We ran Boltzmann equation in the hybrid HSE06 on WTe7O24 (R-3, #148) and found that its ratio of κ_L along the most conductive direction to that along the least conductive at 300 K (Boltzmann transport, HSE06) is 1.45, its lowest directional lattice thermal conductivity at 300 K from the Boltzmann transport equation with HSE06 is 27.80 W/(m K), its avg. phonon linewidth/frequency (300 K, BTE, HSE06) is 0.80 % and its directionally averaged HSE06 κ_L at 300 K is 31.9 W/(m K).
We ran Boltzmann equation in the hybrid HSE06 on Cu5ZnO8 (I-4m2, #119) (remark: without scattering by spins) and found that its ratio of κ_L along the most conductive direction to that along the least conductive at 300 K (Boltzmann transport, HSE06) is 1.31, its lowest directional lattice thermal conductivity at 300 K from the Boltzmann transport equation with HSE06 is 9.01 W/(m K) and its directionally averaged HSE06 κ_L at 300 K is 10.87 W/(m K).
Experiment gives NaZnSb (P4/nmm) a thermal conductivity of 1.5 W/(m K) (polycrystal, 100% dense, 295 K, less the electrons' part, total less Wiedemann-Franz part). We ran Boltzmann equation in the hybrid HSE06 on sodium zinc antimonide (P4/nmm, #129) (remark: without scattering by electrons) and found that its ratio of κ_L along the most conductive direction to that along the least conductive at 300 K (Boltzmann transport, HSE06) is 2.34, its lowest directional lattice thermal conductivity at 300 K from the Boltzmann transport equation with HSE06 is 0.91 W/(m K) and its directionally averaged HSE06 κ_L at 300 K is 1.73 W/(m K).
When Mg6ZnVO8 (P4/mmm, #123) is calculated with Boltzmann equation in the hybrid HSE06 (remark: without scattering by spins), the ratio of κ_L along the most conductive direction to that along the least conductive at 300 K (Boltzmann transport, HSE06) is 1.16, the lowest directional lattice thermal conductivity at 300 K from the Boltzmann transport equation with HSE06 is 20.03 W/(m K) and the directionally averaged HSE06 κ_L at 300 K is 22.21 W/(m K).
We ran Boltzmann equation in the hybrid HSE06 on V2O3F (Cmcm, #63) (remark: without scattering by spins) and found that its ratio of κ_L along the most conductive direction to that along the least conductive at 300 K (Boltzmann transport, HSE06) is 1.99, its lowest directional lattice thermal conductivity at 300 K from the Boltzmann transport equation with HSE06 is 12.31 W/(m K) and its directionally averaged HSE06 κ_L at 300 K is 19.46 W/(m K).
When ZnNi9O10 (P-1, #2) is calculated with Boltzmann equation in the hybrid HSE06 (remark: without scattering by spins), the ratio of κ_L along the most conductive direction to that along the least conductive at 300 K (Boltzmann transport, HSE06) is 1.14, the lowest directional lattice thermal conductivity at 300 K from the Boltzmann transport equation with HSE06 is 18.70 W/(m K) and the directionally averaged HSE06 κ_L at 300 K is 20.1 W/(m K).
We ran Boltzmann equation in the hybrid HSE06 on nickel(II) chlorate (P2_1/c, #14) (remark: without scattering by spins) and found that its ratio of κ_L along the most conductive direction to that along the least conductive at 300 K (Boltzmann transport, HSE06) is 2.05, its lowest directional lattice thermal conductivity at 300 K from the Boltzmann transport equation with HSE06 is 1.34 W/(m K) and its directionally averaged HSE06 κ_L at 300 K is 2 W/(m K).
We ran Boltzmann equation in the hybrid HSE06 on AgMg2GaS4 (I-42m, #121) and found that its ratio of κ_L along the most conductive direction to that along the least conductive at 300 K (Boltzmann transport, HSE06) is 1.12, its lowest directional lattice thermal conductivity at 300 K from the Boltzmann transport equation with HSE06 is 3.39 W/(m K), its avg. phonon linewidth/frequency (300 K, BTE, HSE06) is 2.00 % and its directionally averaged HSE06 κ_L at 300 K is 3.7 W/(m K).
We ran Boltzmann equation in the hybrid HSE06 on Ni5Al6O14 (P-1, #2) (remark: without scattering by spins) and found that its ratio of κ_L along the most conductive direction to that along the least conductive at 300 K (Boltzmann transport, HSE06) is 1.27, its lowest directional lattice thermal conductivity at 300 K from the Boltzmann transport equation with HSE06 is 10.59 W/(m K) and its directionally averaged HSE06 κ_L at 300 K is 12.4 W/(m K).
When Y5ScN6 (C2/m) is calculated with Boltzmann equation in the hybrid HSE06, the ratio of κ_L along the most conductive direction to that along the least conductive at 300 K (Boltzmann transport, HSE06) is 1.04, the lowest directional lattice thermal conductivity at 300 K from the Boltzmann transport equation with HSE06 is 8.01 W/(m K), the avg. phonon linewidth/frequency (300 K, BTE, HSE06) is 2.94 % and the directionally averaged HSE06 κ_L at 300 K is 8.2 W/(m K).
When vanadium(II) oxide (Cmcm, #63) is calculated with Boltzmann equation in the hybrid HSE06 (remark: without scattering by spins), the ratio of κ_L along the most conductive direction to that along the least conductive at 300 K (Boltzmann transport, HSE06) is 1.27, the lowest directional lattice thermal conductivity at 300 K from the Boltzmann transport equation with HSE06 is 30.57 W/(m K) and the directionally averaged HSE06 κ_L at 300 K is 33.6 W/(m K).
When nickel metasilicate (C2/c, #15) is calculated with Boltzmann equation in the hybrid HSE06 (remark: without scattering by spins), the ratio of κ_L along the most conductive direction to that along the least conductive at 300 K (Boltzmann transport, HSE06) is 2.41, the HSE06 lattice thermal conductivity along the least conductive direction at 300 K is 3.30 W/(m K) and the mean phonon thermal conductivity at 300 K from Boltzmann transport with the HSE06 hybrid functional is 5.08 W/(m K).
We ran Boltzmann equation in the hybrid HSE06 on MgNi3O4 (I4/mmm, #139) (remark: without scattering by spins) and found that its ratio of κ_L along the most conductive direction to that along the least conductive at 300 K (Boltzmann transport, HSE06) is 1.01, its HSE06 lattice thermal conductivity along the least conductive direction at 300 K is 43.6 W/(m K) and its mean phonon thermal conductivity at 300 K from Boltzmann transport with the HSE06 hybrid functional is 43.73 W/(m K).
We ran Boltzmann equation in the hybrid HSE06 on Cs4FeRuO6 (P2/c, #13) (remark: without scattering by spins) and found that its ratio of κ_L along the most conductive direction to that along the least conductive at 300 K (Boltzmann transport, HSE06) is 2.34, its lowest directional lattice thermal conductivity at 300 K from the Boltzmann transport equation with HSE06 is 0.38 W/(m K) and its directionally averaged HSE06 κ_L at 300 K is 0.57 W/(m K).
We ran Boltzmann equation in the hybrid HSE06 on Co2(TeO3)F2 (Pnma, #62) (remark: without scattering by spins) and found that its ratio of κ_L along the most conductive direction to that along the least conductive at 300 K (Boltzmann transport, HSE06) is 1.80, its lowest directional lattice thermal conductivity at 300 K from the Boltzmann transport equation with HSE06 is 2.57 W/(m K) and its directionally averaged HSE06 κ_L at 300 K is 3.3 W/(m K).
We ran Boltzmann equation in the hybrid HSE06 on LaSeS (P2_1/c, #14) (remark: k-mesh untested) and found that its ratio of κ_L along the most conductive direction to that along the least conductive at 300 K (Boltzmann transport, HSE06) is 1.13, its lowest directional lattice thermal conductivity at 300 K from the Boltzmann transport equation with HSE06 is 2.00 W/(m K) and its directionally averaged HSE06 κ_L at 300 K is 2.14 W/(m K).
When Ba2CuO3 (Immm) is calculated with Boltzmann equation in the hybrid HSE06 (remark: without scattering by spins), the ratio of κ_L along the most conductive direction to that along the least conductive at 300 K (Boltzmann transport, HSE06) is 1.26, the lowest directional lattice thermal conductivity at 300 K from the Boltzmann transport equation with HSE06 is 4.76 W/(m K) and the mean phonon thermal conductivity at 300 K from Boltzmann transport with the HSE06 hybrid functional is 5.25 W/(m K).